{"compound": "Al1 Na1 Si1", "space_group": "P4/nmm, tetragonal", "system": "(001) in-plane biaxial strain of +2%, no out-of-plane cell relaxation", "measured": "unstrained Al1 Na1 Si1 (anti-PbFCl type, tetragonal, P4/nmm): resistivity 900 μΩ cm (single crystal, in the basal plane, 300 K, four-terminal resistivity); unstrained Al1 Na1 Si1 (tetragonal anti-PbFCl type, P4/nmm): resistivity 19700 μΩ cm (along c, 300 K, electrical transport)", "method": "PBEsol", "remark": "doubtful", "e-ph resistivity at room temperature (I ∥ ab) [micro-ohm cm]": 62.16, "phonon-induced electrical resistivity in the c direction at room temperature [micro-ohm cm]": 1802, "electron-phonon coupling parameter": 0.334, "electron mean free path at room temperature [nm]": 6.463}
{"compound": "Al1 C1 W1 Zr1", "space_group": "P6̄m2, hexagonal", "method": "PET-OMAD-S (machine-learned potential)", "Voigt–Reuss–Hill shear modulus [GPa]": 99.79, "polycrystalline Young's modulus (Hill) [GPa]": 248.1, "second-order elastic constant C11 [GPa]": 278.7, "second-order elastic constant C12 [GPa]": 88.90, "second-order elastic constant C13 [GPa]": 112.0, "second-order elastic constant C33 [GPa]": 266.6}